Simulation summary

| crystal | symmetry | system | method | remark | result | measured |
|---|---|---|---|---|---|---|
| Sr2Zn3Al | No. 8 | - | DFT-PBEsol | - | computed bandgap energy 0.00 eV | - |
| ZrSn3S7Se | No. 160 | on the lattice of TiSn3S7Se | DFT (r2SCAN) | - | computed bandgap energy 0.84 eV | - |
| ZrIn2Ga | No. 123 | - | TPSS | doubtful: it includes the strain energy of another functional's geometry | ΔHf -0.31 eV per atom | - |
| LiAlC | No. 216 | - | SCAN | - | computed Eg^dir 3.853 eV | - |
| MgCu2-type YNi2 | - | on the lattice of CmNi2 | LDA (VWN) | - | average DOS within approximately ±0.2 eV of the Fermi level 0.504 states/eV per atom; largest single-site spin moment (m_max) 0.000 μ_B | - |
| Ta2InC | R3m | on the lattice of Hf2InC | hybrid DFT (HSE06) | - | computed bandgap energy 0.00 eV | - |
| MnNi3Ga2 | No. 164 | - | hybrid DFT (HSE06) | - | average DOS within approximately ±0.2 eV of the Fermi level 0.377 states/eV per atom; electron spin polarization in an energy window around EF -41.73 %; largest single-site spin moment (m_max) 4.185 μ_B | - |
| 9R Cu | - | - | DFT (LDA) | - | mean atomic volume 11.0 A^3/atom | Cu (Fm-3m): volume 11.81 Å³/atom (diffraction) |